First-principles data

FeB-type hafnium monosilicide (Pnma, orthorhombic) / DFT-r2SCAN / lattice parameter along the a axis 6.864 angstrom / b-axis lattice constant 3.769 angstrom / c-axis length 5.221 angstrom / density ρ 10.16 g/cm3 / mean nearest-neighbour (NN) spacing 2.575 angstrom / smallest interatomic separation 2.451 angstrom; vs measured: a = 6.889, b = 3.772, c = 5.223 Å (diffraction, on the paper's own axes), density 10.27 g/cm³ (FeB type)
Al3Ga3In2N8 (R3m, rhombohedral), carbon replacing nitrogen (site 1 of 8), 3.12% C-doped / DFT-r2SCAN / lattice parameter along the a axis 3.013 angstrom / c-axis length 59.76 angstrom / ⟨d⟩ from the doped site to its 6 NNs 2.132 angstrom / change in average atomic volume 0.402 %
Sn2Al3PtCa3 (P-62m, hexagonal), (10-10) facet, 6.3-Å-thick slab / DFT-HSE06 / vacuum work function 3.61 eV
GaPt3 (I4/mcm, tetragonal) / DFT-HSE06 / computed energy gap 0.00 eV
Cu2AgPSe4 (I-42m, tetragonal), (100) facet, 8.6-Å-thick slab / N12-SX / conduction band minimum below the vacuum level 4.06 eV
FePtNi (C2), (100) surface, 8.5 Å film / DFT-PBEsol / DOS within ~0.2 eV of E_F 0.989 states/eV per atom / spin polarization near the Fermi level -63.27 % / largest on-site spin moment 3.031 μB
HgCs2ClBr3 (Immm, orthorhombic), (100) facet, 10.9-Å-thick slab / DFT-HSE06 / computed lowest direct bandgap 3.106 eV
CrRh (P4/mmm) / r2SCAN+rVV10 (remark: doubtful: it includes the strain energy of another functional's geometry) / formation enthalpy 0.12 eV per atom
PtMn3 (Pm-3m, cubic), (111) facet, 6.2-Å-thick slab / DFT-HSE06 / computed energy gap 0.00 eV; vs measured: bulk PtMn3 (cubic L1_2, Pm-3m): band gap 0 eV (metallic, no gap)
PdRuSi4 (R-3m, rhombohedral) / DFT-PBEsol / DOS within ~0.4 eV of E_F 0.368 states/eV per atom
Pt3Ba (R-3m, rhombohedral), (10-10) facet, 6.6-Å-thick slab / DFT-PBEsol / vacuum work function 3.77 eV
zinc aluminate spinel (Fd-3m, cubic) / DD-r2SCANH / computed maximum gap around the Fermi energy 7.749 eV / computed E_LUMO − E_HOMO 7.749 eV